Simulation summary

Calculations on NaCo4O8 [R-3m] with DFT-r2SCAN yield a rigidity modulus of 31 GPa and an elastic modulus of 80 GPa.
With DFT-HSE06, we obtain for langasite-type NbFe3Sr3Si2O14 a theoretical minimum vertical gap between the valence and conduction bands of 4.34 eV, a density ρ of 4.32 g/cm3 and a decomposition energy (negative if stable) of 2 meV/atom.
Calculations on Hg3SeS2 [Cc] with DFT-HSE06 yield a net spin moment of 0.00 μ_B/atom.
Calculations on Fe9Ti2Y [R-3m] with DFT-r2SCAN yield a formation energy of -0.11 eV atom⁻¹.
With r²SCAN+U, we obtain for ZnMnO5P [C2/c] a theoretical minimum vertical gap between the valence and conduction bands of 1.30 eV.
With DFT-r2SCAN, we obtain for the (2-1-12) facet of HfLaSbO6 [P312] a γ_surf of 1.13 J/m².
Calculations on the (11-1) facet of RuInO4 [P21/c] with DFT-r2SCAN yield a r2SCAN molecular adsorption energy of H2 of -0.14 eV.
Calculations on In on C's site in C [Fd-3m] with r²SCAN, against HSE06's band edges yield a donor level below the CBM of 4.33 eV, an energy of the defect's acceptor level (E_VBM = 0) of 1.84 eV and a depth of the defect's deepest level from the nearer band edge of 1.84 eV.
Calculations on the (10-12) facet of Zr2Hf [P6/mmm] with DFT-r2SCAN yield a γ_surf of 2.08 J/m².
Calculations on BiNi2Sc5 [I4/mcm] with DFT-r2SCAN yield a bulk modulus B0 of 56 GPa.
With DFT-r2SCAN, we obtain for HfSi29N40 [Pm] a formation energy of -1.28 eV atom⁻¹.
With DFT-r2SCAN, we obtain for a neutral vacant sulfur site (Va_S) in CdMg2S3 [Fdd2] (S-rich limit) an E_form of 3.50 eV.
Calculations on the (101) facet of Zn9Cu2Ac [I41/amd] with DFT-r2SCAN yield a γ_surf of 1.34 J/m².
Calculations on AgLa3GeS7 [P63] with DFT-HSE06 yield a theoretical minimum vertical gap between the valence and conduction bands of 2.99 eV, a density ρ of 4.90 g/cm3 and a decomposition energy (negative if stable) of -36 meV/atom. Experimentally, it has a band gap of 2.5 eV (hexagonal) and a density of 4.966 g/cm³ (hexagonal, calculated from X-ray cell).
With DFT-r2SCAN, we obtain for YLa [R3m] a rigidity modulus of 22 GPa and an elastic modulus of 54 GPa.
With DFT-r2SCAN, we obtain for the (10-10) facet of CoZr6As2 [P-62m] (treated as non-magnetic) an E_vac − EF of 3.78 eV.
With DFT-r2SCAN, we obtain for the (10-11) facet of cadmium metaarsenate [P-31m] (on: cation) a NH3 adsorption energy (ΔE_ads) at a cationic metal or metalloid center of -1.37 eV.
With r²SCAN+rVV10, we obtain for Cs2AgTaS4 [Fddd] a net spin moment of 0.00 μ_B/atom.
With DFT-r2SCAN, we obtain for BiAl7Cu24 [Imm2] a rigidity modulus of 51 GPa and an elastic modulus of 136 GPa.
Calculations on Zn26GaS27 [F-43m] with r²SCANh (remark: the magnetic order is undecided) yield a maximum local moment m_max of 0.14 Bohr magnetons and a volume magnetization μ0M of 0.01 T.
Calculations on chromium tantalate [Cmmm] with r²SCAN+U yield a rigidity modulus of 118 GPa and an elastic modulus of 304 GPa. Experimentally, CrTaO4 (alloy, P42/mnm) has a shear modulus of 107 GPa and a Young's modulus of 268 GPa.
With G0W0@HSE06 (with r²SCAN's spin-orbit coupling added), we obtain for sodium hexafluorobismuthate [R-3] (start: HSE06) a spin-orbit-corrected minimum direct gap from HSE06-based G₀W₀ of 8.24 eV and a minimum direct gap minus fundamental gap (G0W0 on HSE06, with spin-orbit coupling) of 0.04 eV.
Calculations on In2BiAs [I-42d] with r²SCAN+rVV10 yield a formation energy of -0.18 eV atom⁻¹.
Calculations on the (001) surface of SrSc2S4 [Pnma] with DFT-r2SCAN yield a γ_surf of 0.77 J/m².